{"formula": "YRbSSe", "sg": "R3m", "xc": "PET-OMAD-S+D3(BJ) (machine-learned potential)", "remark": "without LO-TO splitting", "top optical phonon [cm-1]": 261}
{"formula": "Na3PS4", "sg": "Pmn2_1", "xc": "PBEsol", "remark": "without LO-TO splitting", "top optical phonon [cm-1]": 555, "observed": "Na3PS4 (P-421c): highest zone-centre phonon 570 cm⁻¹ (powder, 100 K, Raman)"}
{"formula": "CdZn5S2Se4", "sg": "P1", "xc": "r2SCAN", "remark": "without LO-TO splitting", "top optical phonon [cm-1]": 312}
{"formula": "alpha-Ti", "case": "+1% strain along [11-20], no Poisson relaxation", "xc": "MEAM (force field)", "remark": "without LO-TO splitting", "top optical phonon [cm-1]": 253}